{"formula": "ordered GaTe0.125Se0.875", "sg": "P3m1, no. 156", "xc": "PET-MAD-S 1.6+D3(BJ) (machine-learned potential)", "lowest optical-branch frequency at the BZ center (negative for an imaginary mode) [1/cm]": 12.25}
{"formula": "Cd2PtO4", "sg": "Pbam, no. 55", "xc": "r2SCAN", "ΔH_f [eV/atom]": -1.06}
{"formula": "SrBa3S4", "sg": "R-3m", "xc": "AM05", "ΔH_f [eV/atom]": -2.07}
{"formula": "GaTe (gallium monotelluride)", "sg": "R-3m, no. 166", "xc": "HSE06+D3(BJ)", "average volume per atom [Å³/atom]": 28.8, "expt.": "GaTe (C2/m): volume 29.94 Å³/atom (diffraction)"}
{"formula": "ordered Sn0.5Ge0.5", "sg": "P6_3mc, no. 186", "case": "uniaxial strain ε = -1% along [0001]", "xc": "HSEsol", "density of electronic states g(E) within roughly 0.2 eV on either side of the Fermi level [states/eV per atom]": 0.012}
{"formula": "SrPbWO6", "sg": "P312, no. 149", "xc": "PBEsol", "lowest optical-branch frequency at the BZ center (negative for an imaginary mode) [1/cm]": 16.50, "mean electronic dielectric constant ε_∞": 5.206, "orientationally averaged refractive index in the long-wavelength limit": 2.282}
{"formula": "ordered GaP0.6As0.4", "sg": "Imm2, no. 44", "xc": "WC", "directionally averaged hole effective mass (harmonic mean) [m_0]": 0.182}
{"formula": "LiRhF4", "sg": "Cmmm, no. 65", "case": "uniaxial strain ε = +2.4% along [010]", "xc": "LDA", "lowest optical-branch frequency at the BZ center (negative for an imaginary mode) [1/cm]": 27.87}